Computed values

Q: What does r2SCAN give for a statistically disordered mixed crystal of Y3.75Lu1.25Ge3 (P63/mcm)?
A: The volume per atom is 25 A^3/atom.

Q: What does r2SCAN+U give for BiFeO4 (I41md)?
A: The volume per atom is 12 A^3/atom.

Task: estimate the r2SCAN result for BaPt2P3 (P21/c).
Answer: volume per atom 23 A^3/atom

Task: estimate the r2SCAN result for a statistically disordered mixed crystal of Hf(Mn0.25Al0.75)2 (P63/mmc).
Answer: volume per atom 17 A^3/atom

Task: estimate the r2SCAN+rVV10 result for PaS2I (Pmmn).
Answer: volume per atom 30 A^3/atom

Q: What does r2SCAN give for a random alloy of Sc0.5Ca0.5Ge (Cmcm)?
A: The volume per atom is 22 A^3/atom.

Task: estimate the r2SCAN result for Ba2WO5 (Pnma).
Answer: volume per atom 15 A^3/atom

Q: What does r2SCAN give for a statistically disordered mixed crystal of (Ga0.979Dy0.021)2O3 (C2/m)?
A: The volume per atom is 11 A^3/atom.

Task: estimate the r2SCAN result for Eu2Cu(SO4)2(TeO3)2 (P-1).
Answer: volume per atom 14 A^3/atom
When Eu2Cu(SO4)2(TeO3)2 (P-1) is measured, the volume is 13.73 Å³/atom (298 K, diffraction).

Task: estimate the r2SCAN+rVV10 result for Ta3Te2 (I4/mmm).
Answer: volume per atom 22 A^3/atom

Task: estimate the r2SCAN result for a statistically disordered mixed crystal of Ba2VAsO7 (P-1).
Answer: volume per atom 17 A^3/atom